Task: estimate the r2SCAN+rVV10 result for rhombohedral perovskite praseodymium orthoaluminate.
Answer: volume per atom 10.7 Å³/atom
Experiment gives it a volume of 10.78 Å³/atom (diffraction).

Q: What does r2SCAN give for Ca2AlNbO6 (space group P21/c)?
A: The volume per atom is 11.1 Å³/atom.

Q: What does r2SCAN+rVV10 give for GaNbGe (space group Cmcm)?
A: The volume per atom is 16.1 Å³/atom.

Task: estimate the r2SCAN result for D019 trititanium aluminide.
Answer: volume per atom 16.6 Å³/atom
In the lab, Ti3Al (P63/mmc) shows a volume of 16.72 Å³/atom (300 K, diffraction).

Task: estimate the r2SCAN result for Mg2GeSiN4 (space group Pc).
Answer: volume per atom 11.2 Å³/atom

Task: estimate the r2SCAN result for γ-samarium metal (without spin polarization).
Answer: volume per atom 34.3 Å³/atom
Measurements on Sm (P63/mmc) find a volume of 33.79 Å³/atom (diffraction).

Q: What does r2SCAN give for Ga27As26N (space group P1)?
A: The volume per atom is 22.2 Å³/atom.

Task: estimate the r2SCAN result for AlZnAsS (space group Pmn21).
Answer: volume per atom 21.2 Å³/atom

Task: estimate the optB86b-vdW result for NbSe5 (space group Cmcm).
Answer: volume per atom 24.8 Å³/atom

Q: What does r2SCAN+rVV10 give for AuSb4Te7 (space group P-3m1)?
A: The volume per atom is 31.0 Å³/atom.

Task: estimate the r2SCAN0 result for VSn8Hf7F48 (space group I4/mmm).
Answer: volume per atom 20.7 Å³/atom

Task: estimate the r2SCAN result for Pt3Nb5O (space group P63/mcm).
Answer: volume per atom 15.5 Å³/atom

Q: What does r2SCAN give for Ti5Na4O12 (space group C2/m)?
A: The volume per atom is 12.4 Å³/atom.
Measurements on Ti5Na4O12 (P3) find a volume of 11.15 Å³/atom (295 K, diffraction).

Task: estimate the r2SCAN result for Al15Sn8TcO32 (space group P1).
Answer: volume per atom 14.2 Å³/atom

Q: What does r2SCAN+rVV10 give for sodium monosilicide (space group C2/c)?
A: The volume per atom is 23.2 Å³/atom.
When it is measured, the volume is 24.23 Å³/atom (293 K, diffraction).

Task: estimate the r2SCAN+rVV10 result for Ag3PTe4 (space group I-42m) (without spin polarization).
Answer: volume per atom 30.1 Å³/atom

Task: estimate the r2SCAN+rVV10 result for Ba4GeSiS8 (space group Pmc21).
Answer: volume per atom 26.4 Å³/atom

Task: estimate the r2SCAN result for Ga2CoMg (space group Cmcm).
Answer: volume per atom 15.2 Å³/atom

Task: estimate the r2SCAN+rVV10 result for ZnBa2Si2O7 (space group C2/c).
Answer: volume per atom 14.7 Å³/atom
As measured, ZnBa2Si2O7 (C2/c) has a volume of 14.81 Å³/atom (293 K, diffraction).

Task: estimate the r2SCAN result for Zn4CrSn3P16O48 (space group P1).
Answer: volume per atom 13.1 Å³/atom

Task: estimate the r2SCANh result for Sr16Ge7O32C (space group P1).
Answer: volume per atom 14.5 Å³/atom

Q: What does r2SCAN+rVV10 give for Cu2AgPTe4 (space group I-42m)?
A: The volume per atom is 26.6 Å³/atom.

Task: estimate the r2SCAN result for Al3Ti5 (space group I4/mcm).
Answer: volume per atom 16.8 Å³/atom

Q: What does r2SCAN+D4 give for Y2PI2 (space group R-3m)?
A: The volume per atom is 30.9 Å³/atom.